Calculated properties

anti-rutile Ti2N, -1% (110) biaxial strain; HSE06; calculated band gap 0.00 eV
KHTe in P21/m; r2SCAN; cell volume per atom 30.6 Å³/atom
Rb2AuBr in P4/mmm; PBEsol; θ_D from the mean sound velocity 137.5 K
CaMgTl2Cl6 in R-3; MACE-MPA-0 (machine-learned potential) (remark: without LO-TO splitting); highest-frequency Γ mode without LO–TO splitting 252 cm⁻¹
MgPtCuPb in F-43m; optPBE-vdW; enthalpy of formation -0.20 eV/atom
SrMgO2 in I41/amd; r2SCAN; cell volume per atom 13.5 Å³/atom
BaAg2SiS4 in I222; SevenNet-0 (machine-learned potential); cell volume per atom 23.9 Å³/atom
AuI in P-3m1; HSE06+D3; cell volume per atom 30.9 Å³/atom [experiment: AuI (P42/ncm): volume = 32.48 Å³/atom (diffraction)]
W2CoIrNi2Si6 in Fmm2; r2SCAN; mean Ir–neighbor distance (8 nearest neighbors) 2.484 Å
rock-salt TiN in Fm-3m, +2.4% shear strain between [001] and [110]; MEAM (force field); E_strain 2.862 meV per atom; τ 4.005 GPa
SnGeC4 in P3m1; PBEsol; enthalpy of formation 0.99 eV/atom
TiCu2Ga in P4/mmm; PBEsol; bulk modulus B 141 GPa
Sr2O5I in C2; RPA@r2SCAN; enthalpy of formation -1.80 eV/atom
K2HgSnSe4 in I-42m, -1.5% (001) biaxial strain; SG4; cell volume per atom 27.2 Å³/atom [experiment: unstrained K2HgSnSe4 (I-42m): volume = 28.27 Å³/atom (diffraction)]
Lu2InS in R-3m; r2SCAN+rVV10; DOS within ~0.2 eV of E_F 0.392 states/eV per atom; Fermi-surface average of v_F 5.594 10⁵ m/s
Zn2SeS in Cm; Stillinger-Weber (force field); formation energy referenced to the P63mc phases of ZnS and ZnSe 7.629 meV per atom
Ni5Ag in Cmmm, lattice fixed to that of Ni5In; r2SCAN-L; DOS within ~0.2 eV of E_F 1.455 states/eV per atom; electron spin polarization in an energy window around E_F -77.40 %; largest on-site spin moment 0.648 Bohr magnetons
cubic AlN in F-43m; evGW0@r2SCAN; calculated band gap 5.25 eV [experiment: band gap = 5.4 eV (zincblende, 0 K)]
InNi2Ga in P4/mmm; SevenNet-l3i5 (machine-learned potential); bulk modulus B 127 GPa
Zn2HgAsI3 in Pm; r2SCAN+SOC; cell volume per atom 34.7 Å³/atom
Cu2PS4 in I-42m, -1.2% (001) biaxial strain; r2SCAN; cell parameter a 5.410 Å; c-axis length 9.215 Å; mass density 3.525 g/cm3; mean nearest-neighbor separation 2.120 Å; shortest S nearest-neighbour distance 2.060 Å; longest S bond length in the first coordination shell 2.270 Å
Sn4S5 in I4/m, +2.4% biaxial strain in the (110) plane; HSEsol (remark: doubtful: the cells may differ in a second way, such as a distortion that only some of them made, so their differences needn't come from the stated change); cell volume per atom 24.5 Å³/atom
BiSbF6 in Amm2; PET-MAD-S 1.6 (machine-learned potential); cell volume per atom 13.8 Å³/atom
WPtRu in P4/nmm; LDA (remark: doubtful: it includes the strain energy of another functional's geometry); enthalpy of formation -0.07 eV/atom